First-principles data

LDA run on CsYCdCl6 (No. 149) finished: c33 = 9.80 GPa, c44 = 8.07 GPa, Voigt-Reuss-Hill Poisson ratio ν_VRH = 0.342, longitudinal sound speed in the polycrystalline material = 2.559 km s⁻¹, polycrystalline transverse sound velocity = 1.256 km s⁻¹, θD from the mean sound velocity = 132.2 K
PBEsol run on ScTiCu4GeAl (P4/mmm) finished: c33 = 154.1 GPa, c44 = 80.71 GPa, Voigt-Reuss-Hill Poisson ratio ν_VRH = 0.340, longitudinal sound speed in the polycrystalline material = 5.389 km s⁻¹, polycrystalline transverse sound velocity = 2.656 km s⁻¹, θD from the mean sound velocity = 370.9 K
PBEsol run on ZrIrGe (No. 189) finished: c33 = 325.0 GPa, c44 = 101.4 GPa, Voigt-Reuss-Hill Poisson ratio ν_VRH = 0.292, longitudinal sound speed in the polycrystalline material = 5.370 km s⁻¹, polycrystalline transverse sound velocity = 2.910 km s⁻¹, θD from the mean sound velocity = 380.6 K [measured: ZrIrGe (Pnma): Debye temperature = 374 K (polycrystal, calorimetric, T^3 term of low-temperature specific heat)]
PBEsol run on PdPtNiSi3 (No. 160) finished: c33 = 234.6 GPa, c44 = 63.59 GPa, Voigt-Reuss-Hill Poisson ratio ν_VRH = 0.394, longitudinal sound speed in the polycrystalline material = 4.909 km s⁻¹, polycrystalline transverse sound velocity = 2.055 km s⁻¹, θD from the mean sound velocity = 283.1 K
HSE06 run on NaZn2AlS4 (No. 121) finished: c33 = 70.52 GPa, c44 = 33.42 GPa, Voigt-Reuss-Hill Poisson ratio ν_VRH = 0.335, longitudinal sound speed in the polycrystalline material = 5.527 km s⁻¹, polycrystalline transverse sound velocity = 2.756 km s⁻¹, θD from the mean sound velocity = 332.0 K
PBEsol run on YCo2NiB (No. 123) finished: c33 = 354.0 GPa, c44 = 50.98 GPa, Voigt-Reuss-Hill Poisson ratio ν_VRH = 0.304, longitudinal sound speed in the polycrystalline material = 6.143 km s⁻¹, polycrystalline transverse sound velocity = 3.257 km s⁻¹, θD from the mean sound velocity = 473.3 K
HISS run on MgY2ScP (No. 123) finished: c33 = 148.8 GPa, c44 = 36.62 GPa, Voigt-Reuss-Hill Poisson ratio ν_VRH = 0.213, longitudinal sound speed in the polycrystalline material = 6.108 km s⁻¹, polycrystalline transverse sound velocity = 3.690 km s⁻¹, θD from the mean sound velocity = 399.2 K
LDA run on Ge3Si2C (No. 156) finished: c33 = 238.8 GPa, c44 = 62.26 GPa, Voigt-Reuss-Hill Poisson ratio ν_VRH = 0.229, theoretical Vickers hardness (Hv, empirical model) = 9.934 GPa, longitudinal sound speed in the polycrystalline material = 6.424 km s⁻¹, polycrystalline transverse sound velocity = 3.808 km s⁻¹